Computed values

Within WC, intermetallic RuNi [No. 123] is found to have a mean density of states in a window of roughly ±0.2 eV centred on EF of 1.347 states/eV per atom and an average band velocity magnitude at EF of 3.776 10⁵ m/s. Within LDA, CsCl-type VFe (fixed VRu cell) is found to have a total magnetic moment per atom of 0.40 μB per atom. Experimentally, unstrained VFe (Pm-3m) has a net moment of 0.41 μB/atom (roughly). Within GGA-PBE, N2 O3 Zr3 [No. 63] is found to have a computed minimum direct energy gap of 2.971 eV. Cd5 S3 Se2 [No. 160] was studied in optB88-vdW, where its V/N equals 27.5 A^3/atom. Cd5 S1 Se4 [No. 160] ((001)-plane biaxial strain: +1%) was studied in HSE06, where its computed bandgap equals 1.60 eV. face-centered cubic copper was studied in rSCAN, where its mean density of states in a window of roughly ±0.2 eV centred on EF equals 0.282 states/eV per atom and its average band velocity magnitude at EF equals 11.55 10⁵ m/s. In5PAs2Sb2 [R3m] (-3% biaxial strain in the (0001) plane) was studied in PET-OMat-S (machine-learned potential), where its V/N equals 30.4 A^3/atom. Within GGA-PBEsol, lithium vanadium fluoride (LiVF4) [No. 88] (ISPIN = 1) is found to have a computed bandgap of 0.00 eV. scandium copper aluminum oxide (ScCu3Al2O6) [No. 12] was studied in GGA-PBEsol, where its Voigt–Reuss–Hill shear modulus equals 67.94 GPa and its E_VRH equals 179.6 GPa. Al1 B5 N3 P3 [No. 5] was studied in PBE+D3(BJ), where its V/N equals 14.5 A^3/atom. L10 CoPt (at a pressure of 6 GPa) was studied in GGA-PBEsol, where its total magnetic moment per atom equals 1.09 μB per atom. Measurements on CoPt (P4/mmm) at ambient pressure find a net moment of 1.2 μB/atom. Ge1 O8 Si3 [No. 5] ((001)-plane biaxial strain: +2%) was studied in rev-vdW-DF2, where its mh* (harmonic average over directions) equals 2.185 m_e. hafnium orthosilicate [No. 216] ((001)-plane biaxial strain: -0.75%) was studied in GGA-PBE, where its total (electronic + ionic) dielectric constant equals 3.9. In the lab, unstrained HfSiO4 (amorphous) shows a static permittivity of 11. Within GFN1-xTB (tight binding), c-titanium(IV) sulfide ((001)-plane biaxial strain: +0.75%) (remark: without LO-TO splitting) is found to have a highest Γ-point phonon frequency of 332 1/cm. A sheet of CoCl2 (+1.2% biaxial strain in its plane) was studied in GGA-PBE, where its mean nearest-neighbour (NN) spacing equals 2.451 Å, its thickness d from the bottommost to the topmost atom equals 2.612 Å, its distance from chlorine to the closest atom in its first coordination shell equals 2.451 Å and its maximum distance from Cl to its first-shell neighbors equals 2.451 Å. indium gallium nitride (In3Ga5N8) [No. 6] ((001) biaxial strain, ε∥ = +1.5%, ε⊥ = 0) was studied in LDA, where its computed bandgap equals 0.73 eV.